Calculated properties

half-Heusler NaMgP (F-43m, No. 216) was studied in WC, where its E$_{form}$ equals -0.55 eV atom⁻¹.
Within r2SCAN, ScZr$_2$MgN (P4/mmm, No. 123) (+0.8% biaxial strain parallel to (001)) is found to have a lowest ω$_{opt}$(Γ) (< 0 if imaginary) of 183.5 cm⁻¹.
Within PET-MAD-S 1.6 (machine-learned potential), BaZnGaSi$_2$ (I-4m2, No. 119) is found to have an elastic tensor component C$_{44}$ of 48.18 GPa, a Poisson's ratio (Hill) of 0.283, a polycrystalline P-wave velocity of 4.367 km/s, a shear sound speed (polycrystalline) of 2.403 km/s and a θ$_D$ from elastic constants of 290.2 K.
BaCaIrAgN (Imma, No. 74) was studied in r2SCAN (remark: without LO-TO splitting), where its highest-frequency Γ mode without LO–TO splitting equals 848 cm⁻¹.
Within HSE06, BaPbTi$_2$O$_6$ (P4mm, No. 99) is found to have an E$_{form}$ of -2.79 eV atom⁻¹.
Within MACE-MPA-0 (machine-learned potential), Y4BiAsO4 (Cmmm) (remark: doubtful: the cell and its end members may not have kept one structure) is found to have an enthalpy of mixing ΔH$_{mix}$ from the I4/mmm end members Y$_2$BiO$_2$ and Y$_2$AsO$_2$ of 16.57 meV per atom.
AgCu2AsSe4 (I-42m) was studied in MACE-MPA-0 (machine-learned potential), where its E$_{form}$ equals -0.14 eV atom⁻¹.
IrRhHgGa (F-43m) was studied in r2SCAN, where its lowest ω$_{opt}$(Γ) (< 0 if imaginary) equals 121.0 cm⁻¹.
tin(II) oxide (Pmn2$_1$, No. 31) was studied in r2SCAN+rVV10 (remark: without LO-TO splitting), where its highest-frequency Γ mode without LO–TO splitting equals 518 cm⁻¹.
Within MS0, Rb$_2$CsIrO$_6$ (Fm-3m, No. 225) is found to have an E$_{form}$ of -1.01 eV atom⁻¹.
Pt$_3$Mg (Pm-3m, No. 221) was studied in rSCAN, where its atomic volume equals 15.2 Å3/atom. When Pt3Mg (P4/mmm) is measured, the volume is 14.00 Å³/atom (diffraction).
La2ZnSi (Amm2) was studied in BEEF-vdW, where its theoretical energy gap equals 0.00 eV.